Simulation summary

1. Ge3N4 (I-43d), at 2 GPa: PBE0@PBE calculated minimum direct energy gap 4.228 eV
2. Ag3Pt (Pm-3m), +1.5% biaxial strain in the (001) plane: r2SCAN calculated bandgap energy 0.0 eV
3. alpha-InI3O9: PW91 (remark: doubtful: it includes the strain energy of another functional's geometry) formation energy per atom -0.5 eV/atom
4. W3MoS4Se4 (Pmm2), at 2 GPa: rev-vdW-DF2 cell parameter a 3.215 angstrom, cell length b 12.39 angstrom, lattice parameter c 5.570 angstrom, ρ 8.169 g/cc, average nearest-neighbor distance ⟨d_NN⟩ 2.473 angstrom, minimum first-shell distance around S 2.415 angstrom
5. orthorhombic ZnSiN2 (Pna21), -2% uniaxial strain along [010]: vdW-DF-cx calculated bandgap energy 3.7 eV
6. Mn3AuZn2 (Cmmm), +1.6% uniaxial strain along [001]: PBEsol average DOS within approximately ±0.2 eV of the Fermi level 0.867 states/eV per atom, spin polarisation in the vicinity of the Fermi level -53.49 %, max. atomic spin moment m_s 3.142 μB, strain energy 0.801 meV per atom, σ_uniaxial (tensile > 0) 1.251 GPa
7. Zr2InC MAX phase (P63/mmc), +3% biaxial strain in the (0001) plane: r2SCAN cell parameter a 3.465 angstrom, lattice parameter c 14.81 angstrom, ρ 6.674 g/cc, average nearest-neighbor distance ⟨d_NN⟩ 2.553 angstrom, minimum first-shell distance around Zr 2.340 angstrom, longest center-to-vertex distance in the Zr coordination polyhedron 2.340 angstrom [measured: unstrained Zr2InC (MAX phase, P63/mmc): a = 3.34, c = 14.91 Å; unstrained Zr2InC (P63/mmc): density = 7.1 g/cm³]
8. cubic SrZrO3 (Pm-3m), at 3 GPa: PBEsol V/N 14 Å³ per atom [measured: SrZrO3 (Pnma) at ambient pressure: volume = 13.79 Å³/atom (diffraction)]
9. Ag6AsPO8 (P23), at 8 GPa: PBE V/N 14 Å³ per atom
10. Sr2PbSnO6 (Fm-3m), on the lattice of Sr2TiSnO6: PBEsol electron effective mass m* 0.20 m0
11. In2GaAlO6 (Cm), -3% uniaxial strain along [010], other dimensions held: PBE electron effective mass m* 0.23 m0
12. ordered Hf0.25Zr0.75O2 (Pmmm), on the lattice of HfTi3O8: PW91 orientationally averaged effective hole mass (harmonic average) 1.808 m0